{"compound": "Ga1 In1 N2", "space_group": "P3m1", "system": "at 9 gigapascals", "method": "PBEsol+D3", "remark": "without LO-TO splitting", "highest Γ-point phonon frequency [cm-1]": 708}
{"compound": "Hf3Nb2N5", "space_group": "R-3m", "method": "PET-OMat-S (machine-learned potential)", "remark": "without LO-TO splitting", "highest Γ-point phonon frequency [cm-1]": 530}
{"compound": "3C-SiC", "space_group": "F-43m", "system": "+1% (001) biaxial strain", "method": "DFT (PBE)", "remark": "without LO-TO splitting", "highest Γ-point phonon frequency [cm-1]": 766, "observed": "unstrained SiC (3C (zinc blende), F-43m): highest zone-centre phonon = 797.5 cm⁻¹ (292 K, FTIR reflectance)"}
{"compound": "LaLuAl2O6", "space_group": "I-42m", "system": "at 3 GPa", "method": "SevenNet-0 (machine-learned potential)", "remark": "without LO-TO splitting", "highest Γ-point phonon frequency [cm-1]": 754}
{"compound": "B2 N1 P1", "space_group": "P-6m2", "method": "GFN1-xTB (tight binding)", "remark": "doubtful: it relaxed to a cell whose proportions differ from the given one's by over 8%; without LO-TO splitting", "highest Γ-point phonon frequency [cm-1]": 1343}
{"compound": "Te2 Ti1", "system": "two-dimensional crystal", "method": "DFT (PBEsol)", "remark": "without LO-TO splitting", "highest Γ-point phonon frequency [cm-1]": 277}
{"compound": "Bi1 Br12 Cs4 Nb1", "space_group": "R-3m", "method": "PET-OMat-S (machine-learned potential)", "remark": "without LO-TO splitting", "highest Γ-point phonon frequency [cm-1]": 246}
{"compound": "C1 Rh3 Y1", "space_group": "Pm-3m", "method": "DFT (LDA)", "remark": "without LO-TO splitting", "highest Γ-point phonon frequency [cm-1]": 418}
{"compound": "Al1 Ga2 In1 O6", "space_group": "R3", "method": "MACE-MPA-0 (machine-learned potential)", "remark": "without LO-TO splitting", "highest Γ-point phonon frequency [cm-1]": 650}
{"compound": "Ce3 Ga1", "space_group": "Pm-3m", "method": "DFT (LDA)", "remark": "without LO-TO splitting", "highest Γ-point phonon frequency [cm-1]": 145}
{"compound": "β-Lu2Si2O7", "system": "+1.2% axial strain in the [100] direction", "method": "DFT (PBEsol)", "remark": "without LO-TO splitting", "highest Γ-point phonon frequency [cm-1]": 1068}
{"compound": "4H-Ge", "space_group": "P63/mmc", "system": "-4.5% equibiaxial strain in (0001), other strain components zero", "method": "DFT (PBEsol)", "remark": "without LO-TO splitting", "highest Γ-point phonon frequency [cm-1]": 314, "observed": "unstrained Ge (diamond cubic, Fd-3m): highest zone-centre phonon = 300.5 cm⁻¹ (300 K, micro-Raman spectroscopy)"}
{"compound": "Mo1 O12 W3", "space_group": "P4", "system": "-3% (001) biaxial strain", "method": "PET-OMAD-S (machine-learned potential)", "remark": "without LO-TO splitting", "highest Γ-point phonon frequency [cm-1]": 1057}
{"compound": "Nb3W2Si3", "space_group": "P63/mcm", "method": "MACE-MPA-0 (machine-learned potential)", "remark": "without LO-TO splitting", "highest Γ-point phonon frequency [cm-1]": 394}
{"compound": "α-Sn", "method": "GFN1-xTB (tight binding)", "remark": "without LO-TO splitting", "highest Γ-point phonon frequency [cm-1]": 213, "observed": "Sn (diamond cubic (alpha-Sn), Fd-3m): highest zone-centre phonon = 198 cm⁻¹ (film, 300 K, Raman spectroscopy)"}
{"compound": "w-InN", "system": "applied [0001]–[1-100] shear of +1.2%", "method": "PET-OMat-S+D3(BJ) (machine-learned potential)", "remark": "without LO-TO splitting", "highest Γ-point phonon frequency [cm-1]": 555, "observed": "InN (F-43m): highest zone-centre phonon = 457 cm⁻¹ (film, Raman scattering)"}
{"compound": "Bi1 Ge1 S4 Sb1", "space_group": "I-4m2", "method": "DFT (PBE)", "remark": "without LO-TO splitting", "highest Γ-point phonon frequency [cm-1]": 207}
{"compound": "HfTi7N4", "space_group": "Imm2", "method": "PET-OMAD-S (machine-learned potential)", "remark": "without LO-TO splitting", "highest Γ-point phonon frequency [cm-1]": 645}
{"compound": "Mg2STe", "space_group": "P3m1", "system": "-1.2% biaxial strain in the (11-20) plane", "method": "DFT (PBE)", "remark": "without LO-TO splitting", "highest Γ-point phonon frequency [cm-1]": 342}
{"compound": "Re2 Sc1 Ta1 V2", "space_group": "Imm2", "method": "MACE-MPA-0 (machine-learned potential)", "remark": "without LO-TO splitting", "highest Γ-point phonon frequency [cm-1]": 265}
{"compound": "Ba1 S1", "space_group": "P63/mmc", "system": "+0.8% axial strain in the [1-100] direction", "method": "DFT (PBE)", "remark": "without LO-TO splitting", "highest Γ-point phonon frequency [cm-1]": 235, "observed": "unstrained Ba1 S1 (Fm-3m): highest zone-centre phonon = 150 cm⁻¹ (infrared reflection TO mode)"}
{"compound": "HgBe2S3", "space_group": "P63mc", "method": "RPBE", "remark": "doubtful; without LO-TO splitting", "highest Γ-point phonon frequency [cm-1]": 636}
{"compound": "In1 Li1 Te2", "space_group": "R3m", "method": "PET-OMat-S (machine-learned potential)", "remark": "without LO-TO splitting", "highest Γ-point phonon frequency [cm-1]": 339}
{"compound": "beta-Si3N4", "space_group": "P63/m", "system": "-0.75% (0001) biaxial strain", "method": "DFT (PBE)", "remark": "without LO-TO splitting", "highest Γ-point phonon frequency [cm-1]": 1040, "observed": "unstrained Si3N4 (P63/m): highest zone-centre phonon = 1047 cm⁻¹ (Raman)"}